At the DFT-HSE06 level, orthorhombic ScCuMg2S4 in Pmm2, orthorhombic shows a V/N of 22.2 Å³ per atom.
At the PET-OMat-S (machine-learned potential) level, tetragonal VRb2Br5 in I4mm, tetragonal shows a V/N of 38.6 Å³ per atom.
At the DFT-PBEsol level, rock-salt CaO (-1.2% isotropic strain within the (110) plane) shows a V/N of 13.4 Å³ per atom. Measurements on unstrained CaO (Fm-3m) find a volume of 13.91 Å³/atom (diffraction).
According to HISS, Ni7PtAl4 in Pm has a V/N of 11.5 Å³ per atom.
At the DFT-PBEsol level, orthorhombic PtCaO3 in Cmcm, orthorhombic shows a V/N of 11.3 Å³ per atom. When it is measured, the volume is 11.40 Å³/atom (diffraction).
According to DFT-r2SCAN, SrMoS4 in I41/amd (+4.5% biaxial strain in the (001) plane) has a V/N of 31.3 Å³ per atom.
At the DFT-r2SCAN level, trigonal PbCaTeO6 in P312, trigonal shows a V/N of 14.1 Å³ per atom.
At the PET-MAD-S 1.6 (machine-learned potential) level, orthorhombic Nb4N3 in Cmmm, orthorhombic shows a V/N of 12.0 Å³ per atom.